Simulation summary

HSE06 hybrid DFT gives a (100)-oriented GaI₂ surface in No. 5 (d_slab = 16.5 Å) an electron affinity of 3.57 eV.
HSE06 hybrid DFT predicts that a (100)-oriented K₂CuNbSe₄ surface in No. 70 (d_slab = 7.1 Å) (remark: doubtful: it includes the strain energy of another functional's geometry) has a surface energy of 0.87 J/m².
DFT (PBEsol) gives a neutral missing As atom (VAs) in Zr₆CoAs₂ in No. 157 (27-atom supercell) a density of states within about 0.4 eV of the Fermi level of 0.970 states/eV per atom.
HSE06 hybrid DFT gives Ti₃Fe₄Ga in No. 123 (remark: doubtful: it includes the strain energy of another functional's geometry) a formation energy of 0.08 eV per atom.
r²SCAN+D3(BJ)-ATM predicts that a (112̄0)-oriented ordered InP₀.₇₅As₀.₂₅ surface in No. 156 (d_slab = 6.3 Å) has a surface energy of 0.75 J/m².
HSE06 hybrid DFT predicts that a (001)-oriented CaLaSe₂ surface in No. 141 (d_slab = 17.8 Å) has a calculated band gap of 0.00 eV.
DFT (PBEsol) predicts that AgTeF₆ in No. 225 (remark: without LO-TO splitting) has a highest zone-center phonon of 458 cm⁻¹.
EAM (force field) gives Ag2Cu in Fmmm a volume of 15.3 Å³ per atom.
DFT-LDA predicts that Hf2InAl in P4/mmm has a density of states within about 0.4 eV of the Fermi level of 0.664 states/eV per atom.
optB88-vdW predicts that a (010)-oriented SrWO₄ surface in No. 36 (d_slab = 14.5 Å) (remark: doubtful: it includes the strain energy of another functional's geometry) has a surface energy of 0.59 J/m².
r2SCAN meta-GGA gives a (112̄0)-oriented Co₃AgCu₂ surface in No. 156 (d_slab = 3.8 Å) a density of states within about 0.2 eV of the Fermi level of 0.541 states/eV per atom and a largest spin moment on one atom of 2.096 μB.
r2SCAN meta-GGA gives Sc at the Ti position (ScTi) (site 1 of 2) in NbTi₂Si₃C₆ in No. 156 (1 of 6 replaced) a lattice constant a of 3.217 Å, a lattice constant c of 16.16 Å, a mean distance from the doped site to its 4 nearest neighbours of 2.186 Å and a change in volume per atom of 1.180 %.
r2SCAN meta-GGA gives a (010)-oriented Y₂PdCuAl₄ surface in No. 38 (d_slab = 4.2 Å) a mean distance to the nearest neighbour of 2.644 Å, a distance between the film's outermost nuclei of 2.204 Å and a shortest distance between two atoms of 2.527 Å.
r2SCAN meta-GGA predicts that Sc10Bi3Sb5Te2 in Amm2 has a volume of 26.0 Å³ per atom.
DD-RSH-CAM gives As at the N position (AsN) in Zn₃WN₄ in No. 121 (1 of 16 replaced) a calculated widest gap near the Fermi level of 2.336 eV and a calculated gap between filled and empty levels of 2.336 eV. When undoped Zn3WN4 (Pmn21) is measured, the band gap is 4.0 eV (powder, diffuse reflectance).
PBEsol+DMFT gives FeRuCo₆Ni₆ in No. 38 a largest lasting moment of a d shell in the paramagnet of 1.967 μB and a largest instantaneous moment of a d shell of 2.481 μB.